DFT results

DFT-PBE gives InAl5P6 (Cm) (-2% uniaxial strain along [010]) a direction-averaged hole mass mh (harmonic mean) of 0.406 m₀.
PW91 predicts that CdHg4S5 (R3m) has a formation energy of -0.52 eV atom⁻¹.
PBE+D3(BJ) gives Na2CuBr3 (P-3m1) (on the lattice of Ag2CuBr3) a calculated energy band gap of 1.87 eV.
DFT-PBEsol gives Hf3SiSe8 (C2/m) a V/N of 23.3 Å³/atom.
MS2 predicts that a sheet of Sb2S3 (+4.8% uniaxial strain along a shortest lattice vector) has an electron affinity of 5.40 eV.
DFT-PBEsol gives Cd3S2Se (P-3m1) ((10-10)-plane biaxial strain: +0.5%) a calculated energy band gap of 0.00 eV.
MS2 gives HgCd2S2Se (P3m1) a V/N of 26.6 Å³/atom.
GLLB-SC gives Cd3MgSe3Te (P3m1) (+1.5% uniaxial strain parallel to [11-20]) an electron effective mass of 0.13 m₀.
DFT-PBEsol predicts that ZnHgSeTe (P3m1) has a crystallographic density Dx of 6.912 g/cm³, a mean nearest-neighbour distance of 2.546 angstrom, a cell length a of 4.309 angstrom, a c of 7.060 angstrom and an average of the 4 shortest interatomic distances from the Zn site of 2.586 angstrom.
PET-OMAD-S (machine-learned potential) gives CdZnSeTe (P3m1) ((11-20)-plane biaxial strain: +0.75%) a strain energy of 0.829 meV per atom and a mean in-plane stress (negative in compression) of 0.626 GPa.
DFT-PBEsol gives CaZn2P2 (P-3m1) (-3% uniaxial strain parallel to [0001]) (remark: doubtful) a low-frequency dielectric constant of 18.4.
r²SCAN+D3(BJ) predicts that zinc telluride (ZnTe) ((110)-plane biaxial strain: -3%) has a V/N of 26.8 Å³/atom. In experiments on unstrained ZnTe (F-43m), the volume is 28.08 Å³/atom (diffraction).